Q: What does HSE give for tetragonal La₂AgCu (P4/mmm)?
A: The calculated bandgap energy is 0.00 eV.

Q: What does evGW0@r2SCAN give for the (112̄0) surface plane of trigonal ordered Ga₀.₅Al₀.₅P₀.₅As₀.₅ (P3m1) (5.9 Å slab)?
A: The calculated minimum direct band gap is 2.789 eV.

Q: What does r2SCAN+D3(BJ) give for a 2D form of trigonal InGeTe₃ (P3̄1m) (number of layers: 4)?
A: The electron affinity is 4.58 eV.

Q: What does HISS give for a neutral silver-site vacancy (VAg) in tetragonal Pd₅Ag₂Te (I4mm) (32 atoms per supercell)?
A: The mean density of states in a window of roughly ±0.4 eV centred on E_F is 0.275 states/eV per atom.

Task: estimate the PET-OMAD-S (machine-learned potential) result for a neutral indium-site vacancy (VIn) in tetragonal Pt₅InGe (P4/mmm) (28-atom cell, chemical potentials of the pure elements).
Answer: formation energy 3.06 eV

Task: estimate the DFT-LDA result for antiperovskite Ni₃ZnC.
Answer: mean density of states in a window of roughly ±0.4 eV centred on E_F 0.710 states/eV per atom

Task: estimate the HSE result for the (112̄0) surface plane of rhombohedral Mo₂AlC (R3m) (4.5 Å slab).
Answer: work function 3.88 eV

Q: What does r²SCAN give for CoPt2 (P-62m)?
A: The mean density of states in a window of roughly ±0.2 eV centred on E_F is 0.747 states/eV per atom, the spin polarization P close to the Fermi level is -67.43 % and the largest local spin magnetic moment μ_spin is 2.312 μ_B.

Task: estimate the SevenNet-0 (machine-learned potential) result for a neutral native strontium interstitial (Srᵢ) in tetragonal SrAu₂ZnGa (I4̄m2) (25-atom cell, chemical potentials of the pure elements).
Answer: formation energy 1.74 eV

Q: What does DFT-LDA give for tetragonal Ca₂Pd₃AgSb₄ (P4̄m2)?
A: The mean density of states in a window of roughly ±0.4 eV centred on E_F is 0.399 states/eV per atom.

Task: estimate the HSE result for monoclinic AgCd₂GaSe₄ (Cm).
Answer: calculated minimum direct band gap 0.646 eV
Measurements on AgCd2GaSe4 (Pmn21) find a band gap of 1.7 eV (293 K, optical absorption edge).

Q: What does GGA-PBEsol give for tetragonal BaSr₂In (P4mm)?
A: The mean density of states in a window of roughly ±0.4 eV centred on E_F is 1.051 states/eV per atom.

Task: estimate the r²SCAN result for a 2D form of monoclinic HfNbS₂Te₂ (P2/m) (1-layer).
Answer: mean density of states in a window of roughly ±0.2 eV centred on E_F 0.574 states/eV per atom

Q: What does TASK give for the (1 0 0) surface plane of orthorhombic Ca₂Al₃ (Fdd2) (10.1 Å slab)?
A: The calculated bandgap energy is 0.00 eV.

Q: What does HSE give for orthorhombic Bi₂S₂Se (Immm)?
A: The calculated bandgap energy is 1.18 eV.

Q: What does GGA-PBEsol give for CaPdO3 (Cmcm)?
A: The V/N is 11.1 A^3/atom.